Simulation summary

compound & space group & system & observed & method & result \\
\hline
rhombohedral In7Te10 (indium telluride) & R32, no. 155 & external pressure of 3 GPa & - & DFT (PBEsol) & hole effective mass (harmonic mean over directions) 1.101 mₑ \\
MnAl12 & Im-3 & - & - & LAK & N(E) within ~0.4 eV of E_F 0.253 states/eV per atom \\
orthorhombic Na2ThF6 (sodium thorium fluoride) & Immm, no. 71 & - & - & DFT (PBEsol) & formation energy from the elements -3.54 eV/atom \\
BaAg2SnSe3Te & P1 & -3% biaxial strain in the (001) plane & - & MS-B86bl & onset energy of strong light absorption (abs. coeff. 10/μm) 1.726 eV; power reflection coefficient at 589 nm 28.28 %; refractive index n (λ = 589 nm) 3.190; 589 nm extinction coefficient 0.485; refractive index n (λ = 193 nm) 1.541; 193 nm extinction coefficient 1.949 \\
hexagonal Rb-Pb-Bi compound RbPbBi & P6_3mc, no. 186 & +1% isotropic strain within the (11-20) plane & - & hybrid DFT (HSE06) & (11-20) out-of-plane strain -0.700 % \\
monoclinic C22H14N2 & P2_1/c, no. 14 & - & - & optB86b-vdW & m_e* 1.64 mₑ \\
tetragonal AsCdCo2P & I4mm, no. 107 & - & - & DFT (PBEsol) & formation energy from the elements -0.23 eV/atom \\
orthorhombic Mg2Pb3S3Se2 & Imm2, no. 44 & +2% isotropic strain within the (001) plane & - & hybrid DFT (HSE06) & theoretical bandgap 1.34 eV \\
tetragonal Pb2AlTaO6 (lead aluminum tantalum oxide) & P4/mmm, no. 123 & - & - & DFT-LDA & hole effective mass (harmonic mean over directions) 0.447 mₑ \\
monoclinic Au-Ag-In compound Au7Ag2In2 & C2/m, no. 12 & uniaxial strain ε = +1% along [001] & - & TM & N(E) within ~0.4 eV of E_F 0.291 states/eV per atom \\
L12 Pt3V & - & - & Pt3V (I4/mmm): formation enthalpy = -110 kJ/mol (direct synthesis calorimetry at 1473 K) & SOGGA & formation energy from the elements -0.45 eV/atom \\
VPtSe2Te2 & P-3m1 & on the lattice of TaPtSe2Te2 & - & PBEsol+SOC & N(E) within ~0.2 eV of E_F 0.516 states/eV per atom; maximum site-projected spin moment 1.240 μ_B; maximum absolute site-resolved orbital moment m_orb 0.040 μ_B \\
tetragonal sodium bismuth sulfide & I4_1/amd, no. 141 & uniaxial strain ε = +0.5% along [110] & - & DFT (PBEsol) & cell volume per atom 23.0 Å^3/atom \\
orthorhombic HgSSe2Zn2 & Cmc2_1, no. 36 & - & - & hybrid DFT (HSE06) & theoretical direct gap E_g,dir 1.778 eV \\
rhombohedral Hf-Pt-Ni-Al compound HfPtNi2Al4 & R3m, no. 160 & in the TiPtNi2Al4 lattice & - & DFT (PBEsol) & theoretical bandgap 0.00 eV \\
tetragonal BaNbO6SrY & I-4, no. 82 & - & - & DD-PBE0 & theoretical direct gap E_g,dir 5.200 eV \\